Crystal; Symmetry; System; Theory; Remark; Calculated E_g [eV]; expt.
ordered CdS₀.₅Se₀.₅; Cm; Cm ordering, 56% unlike pairs; HSE06@PBE; -; 1.6; -
Co₃Sn₂S₂; R-3m; ferromagnetic configuration; PBEsol; -; 0.0; Co3Sn2S2 (R-3m): band gap = 0 eV (metallic, no gap)
BaPbZr₂O₆; Cm; -; PBE0@PBE; -; 6.0; -
In₄ScAlAs₅N; P3m1; -; PBEsol; -; 0.0; -
ZrTiN2; R-3m; +3% biaxial strain in the (0001) plane, other dimensions held; PBEsol; -; 0.0; -
Ba₂OI₂; Cmmm; uniaxial [010] strain of +1%; AM05; -; 2.6; -
ordered In₀.₅Ga₀.₅N; R3m; -; PBE; doubtful: the gap is so narrow that the bands may be crossed or inverted; 0.0; In0.5Ga0.5N (alloy, wurtzite, P63mc): band gap = 1.75 eV (film, 295 K, optical absorption)
Y₂AlBN₄; Cm; -; MS2; -; 1.9; -
LuGaO₃; P6₃/mmc; -; TPSS; -; 2.7; -
ordered Mg₀.₅Zn₀.₅O; P3m1; -; r2SCAN; -; 2.3; Mg0.5Zn0.5O (alloy): band gap = 4.5 eV (film)
Pb₂LaNbO₆; Pmm2; -; r2SCAN+rVV10; -; 2.1; -
α-Ti; P6₃/mmc; uniaxial [11-20] strain of +4.5%; PBEsol; -; 0.0; unstrained Ti (P63/mmc): band gap = 0 eV (a metal, no gap)
Pt2Mo-type VNi2; Immm; -1% uniaxial strain along [010]; PBEsol; -; 0.0; -
scheelite LuNbO₄; I4₁/a; P = 5 GPa; HSE06@PBE; -; 5.9; -
LuRhCo; Imma; -; RPBE; -; 0.0; -
Be2ZnBr6; C222; -; HSE06@PBE; -; 4.9; -
In₃PSb₂; I-4m2; under biaxial strain of +1.5% in the (001) plane, other dimensions fixed; PBE+D3(BJ); -; 0.0; -
CrMoO6; P4mm; -; PW91; doubtful: it relaxed to a cell whose proportions differ from the given one's by over 8%; 0.0; -
Ru₅GeSi₂; P2/m; under biaxial strain of -3% in the (100) plane, other dimensions fixed; PBEsol; -; 0.0; -
anatase-type SnO₂; -; -; HSE06; -; 3.2; SnO2 (rutile, P42/mnm): band gap = 3.7 eV (0 K)
Pd₃Nb₂Se₈; Pbam; -3.6% (010) biaxial strain; PBE; -; 0.2; -
ordered Al₀.₅Sc₀.₂₅In₀.₂₅N; P2/m; -; GW (G0W0@PBEsol); -; 3.0; -
ordered BeZnS₀.₅Te₁.₅; Cm; under biaxial strain of +3% in the (001) plane, other dimensions fixed; HSE06@PBE; -; 2.0; -
SbF₃; Fm-3m; -; HSE06@PBE; -; 5.3; SbF3 (Ama2): optical gap = 4.3 eV (UV-vis-NIR absorption edge)